According to PBEsol, monoclinic gallium tantalate (GaTaO4) (C2/m, monoclinic) (remark: doubtful) has a directionally averaged hole effective mass (harmonic mean) of 2.695 m_e.
At the PBEsol level, orthorhombic potassium iodate (KIO3) (Pmn21, orthorhombic) shows a highest Γ-point phonon frequency of the simulation cell of 762.7 cm^-1.
At the HSE06 level, L12 FePt3 (Pm-3m, cubic) (+0.8% isotropic strain within the (001) plane) (remark: not the ground state) shows an average DOS within approximately ±0.2 eV of the Fermi level of 0.338 states/eV per atom, an electron spin polarization in an energy window around E_F of -22.09 %, a largest on-site spin moment of 3.859 μ_B, an energy difference ΔE with respect to the unstrained lattice of 1.966 meV atom⁻¹ and an average in-plane normal stress (+ tensile, − compressive) of 2.522 GPa. As measured, unstrained FePt3 (Cu3Au type, Pm-3m) has an ordered moment of 3.3 μB (for Fe, 0 K, saturation moment).
According to SOGGA, rhombohedral potassium lanthanum sulfide (KLaS2) (R-3m, rhombohedral) (+3% [1-100] uniaxial strain, lateral dimensions fixed) has a lowest optical-branch frequency at the BZ center (negative for an imaginary mode) of 87.24 cm^-1.
At the CAM-B3LYP level, tetragonal lithium aluminum selenide (LiAlSe2) (I-42d, tetragonal) (lattice parameters set to LiAlS2 values) shows a computed band gap of 6.36 eV. Experimentally, unstrained LiAlSe2 (Pna21) has a band gap of 3.6 eV (powder, optical band gap).
According to rev-vdW-DF2, orthorhombic Mo2TaSi3 (Amm2, orthorhombic) has a V/N of 14.9 Å³ per atom.
According to optB88-vdW, Fr2AgBiBr3Cl3 (Fmm2) has a V/N of 34.2 Å³ per atom.
According to PBEsol, RaAlInTe4 (I222) (+2.4% uniaxial strain along [100]) has a computed lowest direct band-gap energy E_dir of 1.352 eV.
At the HSE06 level, LaHfAs2 (R-3m) (remark: without LO-TO splitting) shows a maximum zone-center phonon frequency (no LO-TO splitting) of 208 cm^-1.
According to r2SCAN, orthorhombic CaBe (Pmma, orthorhombic) has a density ρ of 1.568 g/cm³, an average nearest-neighbor distance of 2.512 Å, an average distance from Be to its 12 nearest neighbors of 3.146 Å and an average distance from Ca to its 12 nearest neighbors of 3.445 Å.
At the B3PW91 level, tetragonal AgCuHgGeS4 (I-4, tetragonal) (lattice parameters set to AgCuHgSnS4 values) shows a computed band gap of 1.23 eV.
At the PBEsol level, rhombohedral NaAlSe2 (R-3m, rhombohedral) (remark: without LO-TO splitting) shows a maximum zone-center phonon frequency (no LO-TO splitting) of 375 cm^-1.
At the GW (G0W0 from r2SCAN) level, o-phosphorus(V) oxide shows a computed band gap of 9.24 eV. In the lab, P2O5 (amorphous) shows an optical gap of 8.6 eV (UV absorption edge).
According to r2SCAN, trigonal ZrSiCSn (P3m1, trigonal) has an average DOS within approximately ±0.2 eV of the Fermi level of 0.479 states/eV per atom and an average Fermi velocity of 3.034 10⁵ m/s.
At the MS0 level, Pt3Pd2 (P-3m1) shows an average DOS within approximately ±0.2 eV of the Fermi level of 1.624 states/eV per atom.
According to PBEsol, monoclinic Zn3SbI3 (Pm, monoclinic) has a computed band gap of 0.96 eV.